DFT results

Compound; Symmetry; Case; Theory; Remark; Result; experiment
Au1 Mn3 Zn2; P-3m1, No. 164; -; DFT-PBEsol; -; volume per atom 14.1 Å³ per atom; -
Li5PS4Cl2; Amm2; -; revPBE; -; harmonic mean of the directional hole effective masses 1.451 m0; -
Mg4 O5 Sn1; R-3m, No. 166; -; MACE-MPA-0 (machine-learned potential); -; volume per atom 10.9 Å³ per atom; -
h-boron nitride; P6_3/mmc, No. 194; -0.8% uniaxial strain along [1-100]; GW (G0W0 from PBE); -; computed smallest direct gap 5.143 eV; BN (hexagonal (layered), P63/mmc): smallest direct gap 6.42 eV (film, 300 K, photocurrent excitation spectroscopy)
ordered Cd0.25Mg0.75S; P3m1, No. 156; -; PET-OMat-S+D3(BJ) (machine-learned potential); -; E_form -1.30 eV atom⁻¹; -
TaW; Pm-3m; -; DFT-PBEsol; -; volume per atom 16.6 Å³ per atom; -
O4 Ru1 Ti1; P-42_1m, No. 113; +1% uniaxial strain along [001]; AM05; -; density of states within about 0.4 eV of the Fermi energy 0.535 states/eV per atom; -
ordered In0.75Ga0.25Se; P3m1, No. 156; -; PBEsol+D3; doubtful: it includes the strain energy of another functional's geometry; E_form -0.49 eV atom⁻¹; -
manganese carbonate; R-3c, No. 167; on the lattice of ZnCO3; DFT-PBEsol; -; "nearest-neighbor distance averaged over all atoms 1.450 Å; average Mn-site bond length (6 nearest neighbors) 2.107 Å"; -
ordered HgS0.5Se0.5; P6_3mc, No. 186; -; DFT-PBE; -; bulk modulus B0 46 GPa; -
ordered LiGa0.5Al0.5O2; C2/m, No. 12; +1.5% biaxial strain in the (010) plane; DFT-PBE; -; harmonic mean of the directional hole effective masses 1.166 m0; -
ordered Sc0.6In0.4N; I4/mmm, No. 139; +2% biaxial strain in the (001) plane; DFT-PBEsol; -; volume per atom 12.0 Å³ per atom; -
RuCoNiSi6; P3m1; -; DFT-PBE; -; E_form -0.38 eV atom⁻¹; -
Ge1 Pb1 S1 Se1; R3m, No. 160; -; MACE-MPA-0 (machine-learned potential); -; "single-crystal elastic constant C44 12.67 GPa; VRH Poisson's ratio 0.299; polycrystalline P-wave velocity 2.754 km/s; transverse sound velocity vt of the polycrystalline aggregate 1.476 km/s; elastic Debye temperature θD 167.0 K"; -
TiNbSi4; F222; -1.5% uniaxial strain along [001]; DFT-PBEsol; -; "density of states within about 0.2 eV of the Fermi energy 0.244 states/eV per atom; uniaxial normal stress (compression negative) -6.742 GPa"; -
Au1 Nb1; P4/mmm, No. 123; -; DFT-PBE; without LO-TO splitting; top zone-centre optical mode 137 cm-1; -